First-principles data

When neutral Zn<sub>i</sub> in Cd<sub>2</sub>Zn<sub>4</sub>S<sub>3</sub>Se<sub>3</sub> (space group No. 156) (48-atom cell) is calculated with DFT-r2SCAN (remark: doubtful), the net spin magnetization integrated over the cell is 0.222 Bohr magnetons and the largest local spin magnetic moment μ<sub>spin</sub> is 0.068 Bohr magnetons.
When a (110)-oriented Rb<sub>2</sub>AgNiF<sub>6</sub> surface (space group No. 225) (11.9 Å film) is calculated with DFT-HSE06, the magnetic moment is 0.10 μB/atom.
We ran HSE06@PBE on the (010) surface of Ga6PAs5 (space group Cm) (6.0 Å film) and found that its electron affinity χ is 4.55 eV.
When neutral Sc<sub>Ru</sub> in Sc<sub>5</sub>RuPd<sub>4</sub> (space group No. 123) (40-atom cell, from the pure elements) is calculated with OFR2 (remark: doubtful: it includes the strain energy of another functional's geometry), the defect formation enthalpy ΔH<sub>f</sub> is 2.26 eV.
When neutral V<sub>B</sub> in AlBN<sub>2</sub> (space group No. 115) (32-atom cell, from the pure elements) is calculated with WC (remark: doubtful: it includes the strain energy of another functional's geometry), the defect formation enthalpy ΔH<sub>f</sub> is 6.97 eV.
When Ni<sub>6</sub>CoPt (space group No. 187) is calculated with PBEsol+DMFT, the computed bandgap energy is 0.00 eV.
We ran DFT-HSE06 on a (100)-oriented BaCaZn surface (space group No. 129) (9.6 Å film) and found that its workfunction is 2.68 eV.
When SrCa<sub>3</sub>Cu<sub>4</sub> (space group No. 156) is calculated with DFT-PBEsol, the D(E) averaged from about 0.2 eV below to about 0.2 eV above E<sub>F</sub> is 0.543 states/eV per atom.
When a (100)-oriented Ba<sub>4</sub>SbTe<sub>2</sub>Br surface (space group No. 139) (6.9 Å film) is calculated with HISS, the electron affinity χ is 2.08 eV.
We ran GW (G₀W₀@r2SCAN) on a neutral Si interstitial in Zr3Ge2SiN8 (space group Imm2) (28-atom cell) (remark: doubtful: the cells may differ in a second way, such as a distortion that only some of them made, so their differences needn't come from the stated change) and found that its computed maximum bandgap in the neighbourhood of the Fermi energy is 1.451 eV and its computed energy separation between the highest filled and lowest empty states is 1.451 eV.
We ran PET-OMAD-S (machine-learned potential) on a (001)-oriented Ag<sub>2</sub>Al surface (space group No. 15) (6.9 Å film) and found that its γ<sub>surf</sub> is 0.93 J m⁻².
When PtNi<sub>2</sub>Te<sub>3</sub>Se<sub>3</sub> (space group No. 146) is calculated with r2SCAN+rVV10, the D(E) averaged from about 0.4 eV below to about 0.4 eV above E<sub>F</sub> is 0.435 states/eV per atom.
When a (100)-oriented AgCuAl surface (space group No. 11) (8.2 Å film) is calculated with WC, the D(E) averaged from about 0.2 eV below to about 0.2 eV above E<sub>F</sub> is 0.314 states/eV per atom.
We ran DFT-HSE06 on a (110)-oriented Fe<sub>2</sub>CoPtNi<sub>2</sub> surface (space group No. 99) (5.5 Å film) (remark: doubtful: it includes the strain energy of another functional's geometry) and found that its γ<sub>surf</sub> is 1.76 J m⁻².
When TiAl2Cl8 (space group C2/c) is calculated with PBEsol+DMFT, the largest long-lived d-shell local moment in the paramagnetic state is 1.951 Bohr magnetons and the instantaneous d-shell moment (maximum over sites) is 2.070 Bohr magnetons.
When WO3 (hexagonal, P6/mmm) is measured, the band gap is 2.74 eV (nanostructure, UV-vis diffuse reflectance). When hexagonal tungsten trioxide (space group No. 191) is calculated with HISS, the computed maximum bandgap in the neighbourhood of the Fermi energy is 2.356 eV and the computed energy separation between the highest filled and lowest empty states is 2.356 eV.
When Pt<sub>2</sub>NiZn (space group No. 139) is calculated with MACE-MPA-0 (machine-learned potential) (remark: without LO-TO splitting), the highest-frequency Γ mode without LO–TO splitting is 203 cm⁻¹.
When a (001)-oriented Mg<sub>4</sub>YPt<sub>2</sub> surface (space group No. 136) (6.7 Å film) is calculated with DFT-PBEsol, the workfunction is 3.78 eV.
We ran TM on neutral Co<sub>Ir</sub> in ZrIrCo<sub>4</sub> (space group No. 216) (24-atom cell) and found that its D(E) averaged from about 0.4 eV below to about 0.4 eV above E<sub>F</sub> is 1.198 states/eV per atom, its spin polarization ratio near the Fermi energy is -61.82 %, its net spin magnetization integrated over the cell is 26.28 Bohr magnetons and its largest local spin magnetic moment μ<sub>spin</sub> is 1.778 Bohr magnetons.
We ran HSE06+D3 on a 2D form of In<sub>2</sub>TeSe (space group No. 8) (1 layer) and found that its average nearest-neighbor distance ⟨d<sub>NN</sub>⟩ is 2.716 Å, its vertical height h between the lowest and highest atoms is 3.535 Å, its length of lattice vector a is 4.185 Å and its unit-cell edge length b is 11.18 Å.
When a (110)-oriented ScAg<sub>2</sub>Zn surface (space group No. 99) (7.0 Å film) is calculated with DFT-PBEsol, the workfunction is 3.94 eV.
We ran DFT-HSE06 on the (001) surface of Ni5GeAs2 (space group Immm) (16.8 Å film) and found that its workfunction is 5.16 eV.
We ran DFT (LDA) on the (101) surface of Sn4SbAs2 (space group I-42m) (15.7 Å film) and found that its computed bandgap energy is 0.00 eV.
We ran r2SCAN+rVV10 on neutral V<sub>Ta</sub> (14-fold site) in Ta<sub>3</sub>Nb<sub>4</sub>Fe (space group No. 123) (32-atom cell) and found that its D(E) averaged from about 0.4 eV below to about 0.4 eV above E<sub>F</sub> is 1.117 states/eV per atom, its spin polarization ratio near the Fermi energy is -0.42 % and its largest local spin magnetic moment μ<sub>spin</sub> is 2.321 Bohr magnetons.